Computed values

At the DFT (PBE) level, enargite Cu3AsS4 (+1.6% (001) biaxial strain, out-of-plane dimension fixed) shows a calculated band gap Eg of 0.0 eV. Measurements on unstrained Cu3AsS4 (Pmn21) find a band gap of 1.36 eV.
At the DFT (PBEsol) level, MgPb2Se2Te (Imm2) (+1.5% biaxial strain in the (010) plane, other dimensions held) shows a strain-induced change in total energy of 5.307 meV per atom and a mean in-plane normal stress in the tension-positive convention of 1.988 GPa.
At the AM05 level, cubic titanium monocarbide (under 8 GPa) shows a density of states within about 0.2 eV of the Fermi energy of 0.148 states/eV per atom.
At the PBE+U level, EuIr3Pb6 (Cmcm) shows a magnetic moment per atom of 0.0 μ_B/atom.
According to DFT (PBEsol), InGa2Al3Sb6 (Pm) has a longitudinal sound velocity vl (polycrystalline) of 4.225 km s⁻¹, a transverse acoustic velocity vT in polycrystalline form of 2.377 km s⁻¹ and an elastic Debye temperature θD of 254.0 K.
At the MACE-MPA-0 (machine-learned potential) level, TiAg3 (Pm-3m) shows a B0 of 85 GPa.
At the DFT (PBEsol) level, Co3Au3Sn2 (P-6m2) (+1.5% biaxial strain in the (0001) plane) shows a magnetic moment per atom of 0.4 μ_B/atom.
According to WC, ordered Ge0.3Si0.7 (Cm) (+2.4% uniaxial strain parallel to [100]) has a calculated lowest direct band-gap energy E_dir of 0.571 eV.
According to r2SCAN meta-GGA, Ta2NbC3 (P-3m1) has a cell volume per atom of 11 A^3/atom.
According to PET-OMAD-S (machine-learned potential), In4AsP3 (Cc) has a formation energy per atom of -0.2 eV/atom.
At the PBEsol+U level, a sheet of vanadium(IV) sulfide shows a min. optical phonon freq. at Γ (imag. as negative) of 214.3 cm-1.
According to mBJ, Rb2KAsF6 (Fm-3m) has a directional harmonic mean hole mass ⟨1/mh*⟩⁻¹ of 2.801 m₀.
At the DFT (PBE) level, BaSnF6 (R-3) (remark: without LO-TO splitting) shows a maximum zone-center phonon frequency (no LO-TO splitting) of 558 cm-1.
At the DFT (PBEsol) level, CdInAlO4 (R3m) (+1% uniaxial strain along [11-20]) shows a unit-cell edge length a of 3.319 Å, a c lattice constant of 26.93 Å, a theoretical density of 6.129 g/cm3, an average nearest-neighbor distance of 1.996 Å, a distance from aluminum to the closest atom in its first coordination shell of 1.843 Å and a maximum first-shell bond length around aluminum of 1.927 Å.
According to MACE-MPA-0 (machine-learned potential), YAlSi2O7 (C2) has a cell volume per atom of 11 A^3/atom.
According to r2SCAN meta-GGA, PbCdS2 (I4/mcm) has a cell volume per atom of 23 A^3/atom.
According to MACE-MPA-0 (machine-learned potential), Ta4Co7Cu (C2/m) (-0.5% biaxial strain in the (100) plane) has a cell volume per atom of 13 A^3/atom.
At the GLLB-SC level, chalcopyrite copper aluminum sulfide (+2% uniaxial strain parallel to [100]) shows a calculated lowest direct band-gap energy E_dir of 3.616 eV. Measurements on unstrained CuAlS2 (chalcopyrite, I-42d) find a band gap of 3.5 eV.
At the DFT (PBEsol) level, CrNbS4 (Cmmm) (-2.25% isotropic strain within the (001) plane) shows a density of states within about 0.2 eV of the Fermi energy of 0.512 states/eV per atom, a spin polarisation near the Fermi level of 21.42 %, a max. atomic spin moment ms of 2.218 μ_B, a strain-induced change in total energy of 11.83 meV per atom and a mean in-plane normal stress in the tension-positive convention of -4.549 GPa.
At the DFT-LDA level, NaLiClI (R3m) (at 2 GPa) shows a calculated band gap Eg of 3.1 eV.
According to PET-MAD-S 1.6 (machine-learned potential), BaP2 (P6/mmm) has a formation energy per atom of -0.8 eV/atom.
At the r2SCAN meta-GGA level, palladium ditelluride (P-3m1) (under 1.5 GPa) (remark: without LO-TO splitting) shows a maximum zone-center phonon frequency (no LO-TO splitting) of 182 cm-1.
According to DFT (PBEsol), Zr6AgGa2 (P-62m) has a cell volume per atom of 20 A^3/atom.
According to SevenNet-0 (machine-learned potential), Sc2Ni2In (P4/mbm) has a cell volume per atom of 17 A^3/atom.